Computed values

Within optB86b-vdW, hcp Lu is found to have a bulk modulus B0 of 50 GPa. Measurements on Lu (P63/mmc) find a bulk modulus of 50 GPa. Within AM05, alpha-Fe2O3 is found to have a bulk modulus B0 of 169 GPa. As measured, Fe2O3 (R-3c) has a bulk modulus of 231 GPa (powder, X-ray diffraction under hydrostatic compression below 30 kbar). Within DFT (PBE), cubic N2O6Sr in Pa-3, No. 205 is found to have a bulk modulus B0 of 29 GPa. As measured, N2O6Sr (Pa-3) has a bulk modulus of 33.7 GPa (at 293 K). perovskite F3KZn was studied in MS2, where its bulk modulus B0 equals 82 GPa. Experimentally, it has a bulk modulus of 77.6 GPa (from measured elastic constants). WB4 in P63/mmc was studied in HSE06 hybrid DFT, where its bulk modulus B0 equals 316 GPa. Experimentally, WB4 (hexagonal hP10, P63/mmc) has a bulk modulus of 262.5 GPa (single crystal, 295 K, single-crystal X-ray diffraction under pressure to 54 GPa). Within optB88-vdW, rocksalt CaO in Fm-3m, No. 225 is found to have a bulk modulus B0 of 114 GPa. Measurements on it find a bulk modulus of 112.5 GPa (adiabatic). tetragonal F2Zn was studied in revPBE, Reuss's bound, as under hydrostatic pressure, where its bulk modulus B0 equals 78 GPa. In the lab, it shows a bulk modulus of 105.2 GPa (adiabatic). Within BLYP, gamma-Ge3N4 in Fd-3m, No. 227 is found to have a bulk modulus B0 of 185 GPa. As measured, it has a bulk modulus of 322 GPa (laser ultrasonics). Within PBE+D3, terbium iron garnet (Fe5O12Tb3) is found to have a bulk modulus B0 of 154 GPa. tetragonal AsFe2 in P4/nmm, No. 129 was studied in optB86b-vdW, where its bulk modulus B0 equals 156 GPa. Measurements on it find a bulk modulus of 168.6 GPa (high-pressure synchrotron X-ray diffraction). Within r²SCAN+U, Reuss's bound at 300 K, cubic Mn5O12Si3 in Ia-3d, No. 230 is found to have a bulk modulus B0 of 147 GPa. When it is measured, the bulk modulus is 151.6 GPa (garnet, single crystal, K0' = 6.4, high-pressure X-ray diffraction). tetragonal BaMn2P2 in I4/mmm, No. 139 was studied in DFT (PBE), where its bulk modulus B0 equals 54 GPa. CuCrO2 in R-3m was studied in rVV10, where its bulk modulus B0 equals 153 GPa. In experiments on CuCrO2 (R-3m), the bulk modulus is 156.7 GPa (powder, high-pressure X-ray diffraction). Bi2ZnB2O7 in Pba2 was studied in DFT-LDA, where its bulk modulus B0 equals 115 GPa. cubic LaRu4Sb12 in Im-3, No. 204 was studied in DFT (PBE), where its bulk modulus B0 equals 95 GPa. In experiments on it, the bulk modulus is 98 GPa (filled skutterudite). spinel Fe2O4Zn in Fd-3m, No. 227 was studied in r²SCAN+rVV10, where its bulk modulus B0 equals 188 GPa. Experimentally, it has a bulk modulus of 182.4 GPa (from ultrasonic elastic constants of Li et al.). chalcopyrite GeP2Zn was studied in r2SCAN meta-GGA, where its bulk modulus B0 equals 86 GPa. Experimentally, GeP2Zn (I-42d) has a bulk modulus of 79 GPa (energy-dispersive x-ray diffraction in a diamond anvil cell). Within r²SCAN+D4, orthorhombic Ba2Cu4O8Y in Cmmm, No. 65 is found to have a bulk modulus B0 of 122 GPa. In the lab, it shows a bulk modulus of 112 GPa (powder, X-ray diffraction). cubic AlAs was studied in optB88-vdW, where its bulk modulus B0 equals 68 GPa. When AlAs (F-43m) is measured, the bulk modulus is 74 GPa (zincblende). Within OFR2, orthorhombic BeN2Si in Pna21, No. 33 is found to have a bulk modulus B0 of 224 GPa. scheelite CaO4W was studied in r²SCANh, where its bulk modulus B0 equals 86 GPa. In experiments on CaO4W (I41/a), the bulk modulus is 76.5 GPa (scheelite, single crystal, 298 K, adiabatic). blue gold (AuIn2) was studied in r²SCANh, where its bulk modulus B0 equals 70 GPa. Within PBEsol, Reuss's bound at 300 K, on the crystal relaxed again in that, HfGeO4 in I41/a is found to have a bulk modulus B0 of 221 GPa. Experiment gives it a bulk modulus of 242 GPa. Within B3LYP, fluorite-type AuGa2 is found to have a bulk modulus B0 of 53 GPa.